First-principles data

With r2SCAN, we obtain for spinel ZnSc₂S₄ a lattice contribution to the thermal conductivity along a at room temperature (Boltzmann transport, r2SCAN functional) of 9.07 W m-1 K-1, a component of the lattice thermal conductivity tensor along b at room temperature (DFT-r2SCAN, BTE) of 9.07 W m-1 K-1, a c-axis lattice thermal conductivity at room temperature from the Boltzmann transport equation with r2SCAN of 9.07 W m-1 K-1, a phonon mean free path at 50% cumulative lattice thermal conductivity at room temperature (BTE, r2SCAN) of 132.0 nm, an isotope-pure κph at room temperature, averaged over directions (BTE, r2SCAN) of 9.14 W m-1 K-1 and a r2SCAN BTE 4ph share of heat-carrying phonon scattering at room temperature of 5.6 %. With phonons alone in r2SCAN, at 300 K, we obtain for Zr3ON (C2/m) (spin-orbit: if heavy) a r2SCAN electron-phonon resistivity at room temperature, SOC-corrected where applicable of 63.90 μΩ cm and an electron MFP at room temperature (r²SCAN, incl. SOC correction if any) of 3.1 nm. With r2SCAN+rVV10, we obtain for Cs₄O (310) (I4₁/amd) (remark: perhaps lowered by a distortion) a surface energy per unit area of 0.07 J/m2. Calculations on Dy₅AuTl₄ (P4/mmm) (gap: HSE06, wavelength: 365, period: 100, width: 30, height: 150) with Meep, on PBEsol yield a wire-grid polarization extinction ratio (PER) at 365 nm of 23.2 dB and a transmittance of the wire-grid polarizer at 365 nm of 66 %. Calculations on Ca₂ZrO₄ (Pbam) with r2SCAN+rVV10 yield a bulk modulus of 137 GPa. Calculations on Mg₇Pd₂Ga₂ (C2/m) with Meep, on r2SCAN yield a 248 nm extinction ratio as a wire-grid polarizer of 14.6 dB and an optical transmission through the wire-grid polarizer (WGP) at 248 nm of 44 %. With r2SCAN+U, we obtain for NiGeO₃ (R3̄) a r2SCAN+U BTE phonon MFP at 50% thermal conductivity accumulation at room temperature of 73.1 nm and a Γ_4ph/Γ_total of heat-carrying phonons at room temperature (r2SCAN+U, BTE) of 3.0 %. In experiments on CuTaS3 (Pnma), the optical gap is 1.0 eV (roughly, at an unstated temperature, by diffuse reflectance, on a powder). Calculations on CuTaS₃ (Pnma) with HSE06+D3 yield a calculated bandgap of 1.15 eV. Experimentally, V3Si (A15 (beta-tungsten structure), Pm-3n) has a work function of 4.4 eV ((001) face, previous measurement quoted). Calculations on cubic V₃Si (210) with PBEsol yield a WF of 4.33 eV. With isotropic Eliashberg theory in r2SCAN, we obtain for Sc₄TiN₅ (I4/m) (spin-orbit: if heavy) an isotropic Eliashberg Tc of 0.1 K. With r2SCAN, we obtain for Lu3Th (P63/mmc) (remark: the magnetic order is undecided) a maximum on-site magnetic moment of 0.21 Bohr magnetons, a μ0M of 0.09 T and a magnitude of the spin polarisation of the Fermi-level density of states of 8 %. Calculations on Ba3SiO5 (I4/mcm) with HSE06 yield a calculated smallest direct band-gap energy Eg,dir of 5.02 eV. With r2SCAN+U, with HSE06's ε∞, we obtain for melilite-type Ca₂CoSi₂O₇ a maximum electromechanical coupling coefficient k_t² of 0.0 %, a piezoelectric voltage coefficient g33 along the direction of its maximum of 23.5 mV m/N, a max. harvester FoM e31,f²/ε of 0.5 GPa and a largest squared coupling factor of the thickness-shear mode of 1.0 %. With r2SCAN, we obtain for wurtzite-stannite Cu2CdGeS4 (Pmn21) an ε_inf of 7.82, a lowest optical phonon frequency of 49 cm-1, a highest Γ-point phonon frequency including LO–TO splitting of 396 cm-1, a largest principal refractive index of 2.85 and a mean Born effective charge Z* of germanium of 2.82 e. Calculations on langbeinite-type Rb₂Ca₂Be₃F₁₂ with r2SCAN yield a net spin moment of 0.00 Bohr magnetons per atom. With r2SCAN+rVV10, we obtain for SrAlTaO₅ (C2/c) a ρ_calc of 5.93 g cm⁻³, an energy relative to competing phases of 26 meV/atom and an atomization energy per atom of 6.90 eV per atom. With r2SCAN+rVV10, we obtain for SmCo2B2 (I4/mmm) a principal plasma energy ratio ħω_p,mid/ħω_p,max of 0.76, a fraction of incident solar radiation absorbed by a flat surface of 47 %, a daylight transmittance at a film thickness of 10 nm of 29 %, a −ε1/ε2 at 633 nm of 0.00, a reflectance at 633 nm of 52 % and a polarization contrast in reflectance at 633 nm of 3 points. Calculations on BaZnO₂ (P3₁21) with PBEsol, with HSE06's band energies yield an acoustic-phonon resistivity share ρac/ρ for electrons (nearest 5%) of 5 %, an electron transport relaxation time τe of 15 fs, a mobility of electrons along the most favourable axis, calculated with full matrix elements of 72 cm²/(V s), an abs(S) at ne = 10¹⁸ cm⁻³ (same model) of 330 μV K⁻¹, a HSE06 electron DOS effective mass of 0.39 m_e and an ab-plane electron mobility μe for tetragonal, trigonal or hexagonal symmetry of 61 cm²/(V s). With r2SCAN, we obtain for C16 Zr₂Ni (110) (nonmagnetic calculation) a surface energy per unit area of 2.01 J/m2. With r2SCAN, harmonic, we obtain for TiCu4Ag (F-43m) a r2SCAN wavenumber of the lowest Γ-point optical phonon (negative when imaginary) of 97 cm-1, a r2SCAN maximum zone-center phonon frequency without the nonanalytic correction of 357 cm-1, a lowest wavenumber of the cell-doubling phonons calculated with r2SCAN (negative if imaginary) of 81 cm-1, a r2SCAN imaginary soft-mode frequency (most negative value, 0 if none) of 0 cm-1, a highest frequency in the r²SCAN phonon dispersion of 357 cm-1 and a r2SCAN phonon frequency averaged over all modes of 166 cm-1. In the lab, SrCrO4 (P21/c) shows a band gap of 2.45 eV (monazite-type, optical absorption). With r2SCANh, we obtain for SrCrO₄ (P2₁/c) a calculated bandgap of 4.05 eV. When Nd2O2Se (P-3m1) is measured, the volume is 19.12 Å³/atom (diffraction). With HSE06+D3, we obtain for Nd₂O₂Se (P3̄m1) an average volume per atom of 18.8 Å3/atom. As measured, ZnSe (F-43m) has a thermal conductivity of 18 W/(m K) (polycrystal, CVD) and a thermal conductivity of 0.19 W/(cm K) (298 K). With r2SCAN, we obtain for wurtzite ZnSe (P63mc) a lattice contribution to the thermal conductivity along a at room temperature (Boltzmann transport, r2SCAN functional) of 16.62 W m-1 K-1, a component of the lattice thermal conductivity tensor along b at room temperature (DFT-r2SCAN, BTE) of 16.62 W m-1 K-1, a c-axis lattice thermal conductivity at room temperature from the Boltzmann transport equation with r2SCAN of 17.57 W m-1 K-1, a phonon mean free path at 50% cumulative lattice thermal conductivity at room temperature (BTE, r2SCAN) of 104.9 nm, an isotope-pure κph at room temperature, averaged over directions (BTE, r2SCAN) of 17.93 W m-1 K-1 and a r2SCAN BTE 4ph share of heat-carrying phonon scattering at room temperature of 16.5 %. With ensemble Monte Carlo (on r2SCAN's valleys corrected by HSE06), we obtain for Ga₂GeS (I4̄2d) a (v_peak − vd(2E_peak))/v_peak for electrons of 27 %, a peak drift velocity vp of electrons of 1.88 10⁷ cm/s, an applied field needed to bring electrons to 90% of their highest drift velocity of 7.1 kV/cm, a longitudinal electron mobility (∥ E, Monte Carlo) of 3400 cm²/(V s), an electric field at peak electron drift velocity of 9.9 kV/cm and an ensemble-averaged electron energy at a field strength of 100 kV/cm of 0.653 eV. With r2SCAN, we obtain for In₂Ge₂O₇ (001) (C2/m) a surface energy per unit area of 1.12 J/m2. Calculations on CaMgAl (Imma) with r2SCAN yield a principal plasma energy ratio ħω_p,mid/ħω_p,max of 0.77, a fraction of incident solar radiation absorbed by a flat surface of 30 %, a daylight transmittance at a film thickness of 10 nm of 33 %, a −ε1/ε2 at 633 nm of 0.81, a reflectance at 633 nm of 70 % and a polarization contrast in reflectance at 633 nm of 11 points. With r2SCAN, we obtain for Sr₃MgZn₃ (041) (Cmcm) a surface energy per unit area of 0.58 J/m2. With r2SCAN, we obtain for L12 Ni₃Ge (Pm3̄m) an average volume per atom of 11.0 Å3/atom. Calculations on YPd (Pnma) with r2SCAN yield an average volume per atom of 22.3 Å3/atom. Calculations on Sc4MgAg3 (Pmmm) with r2SCAN yield a bulk modulus of 77 GPa. With HSE06, we obtain for MgGa₂Te₄ (I4̄) a calculated smallest direct band-gap energy Eg,dir of 2.37 eV, a calculated Eg (with SOC) of 1.97 eV, a ρ_calc of 4.89 g cm⁻³ and an energy relative to competing phases of -10 meV/atom. Calculations on GeSiS₃ (P2₁/c) with r2SCAN yield an εs of 9.1.